Simulation summary

When wurtzite GaAs in P63mc (+1.5% biaxial strain parallel to (0001)) is calculated with PBE+D3(BJ), the calculated band gap is 0.20 eV. Measurements on unstrained GaAs (sphalerite, F-43m) find a band gap of 1.42 eV (298 K).

When trigonal magnesium cadmium zinc oxide Mg4CdZnO6 in P-3m1 is calculated with HSE06@PBE, the calculated band gap is 3.94 eV.

When tetragonal hafnium zirconium oxide HfZr3O8 in I-42m (+0.75% biaxial strain parallel to (110)) is calculated with PET-OMat-S (machine-learned potential), the energy relative to the unstrained cell is 0.964 meV/atom and the mean in-plane stress, positive in tension is 1.795 GPa.

When 2H-SiC in P63mc is calculated with GW (G0W0@LDA), the calculated band gap is 3.21 eV. As measured, it has a band gap of 3.2 eV (2H).

When LaAlSe3 in I-4m2 is calculated with PBEsol (remark: without LO-TO splitting), the highest zone-center phonon frequency is 358 cm⁻¹.

We ran r2SCAN on Pb6SSe2Te3 in C2/m and found that its calculated band gap is 0.78 eV.

We ran TPSS on orthorhombic Zr4CN3 in Cmmm (remark: doubtful: it includes the strain energy of another functional's geometry) and found that its formation energy is -1.68 eV per atom.

When trigonal PbSiCSn in P3m1 (at the lattice parameters of GeSiCSn) is calculated with LDA (remark: doubtful: the average over energy may be far from the value at the Fermi level itself, and can even change the other way), the density of states within about 0.2 eV of the Fermi level is 0.271 states/eV per atom.

When trigonal gold gallium sulfide AuGaS2 in P3m1 is calculated with TPSS, the calculated band gap is 0.00 eV.

When phenacite-type Ge3N4 is calculated with PBEsol (remark: without LO-TO splitting), the highest zone-center phonon frequency is 890 cm⁻¹. In experiments on Ge3N4 (Fd-3m), the highest zone-centre phonon is 854 cm⁻¹ (polycrystal, Raman).

When monoclinic hafnium titanium silicide HfTi7Si8 in Pm (uniaxially strained by +1% along [010], zero transverse strain) is calculated with r2SCAN, the mean distance to the nearest neighbour is 2.497 Å, the shortest distance from Hf to its first shell of neighbours is 2.631 Å and the longest distance from Hf to its first shell of neighbours is 2.819 Å.

When tetragonal Li6SiWS8 in P-42m is calculated with PBE, the elastic constant C33 is 19.87 GPa and the elastic constant C44 is 1.67 GPa.

We ran RPBE on rhombohedral zirconium tin sulfide ZrSn3S8 in R-3m (-2% [0001] uniaxial strain) (remark: doubtful) and found that its hole mass (harmonic mean over directions) is 0.484 m_e.

We ran LDA on monoclinic sodium chromium oxide NaCrO2 in C2/m and found that its largest spin moment on one atom is 2.445 μB.

We ran MACE-MPA-0 (machine-learned potential) on orthorhombic indium gallium nitride InGaN2 in Pna21 and found that its formation energy is -0.24 eV per atom.

When LaIr5 in P6/mmm is calculated with LDA, the density of states within about 0.2 eV of the Fermi level is 1.319 states/eV per atom.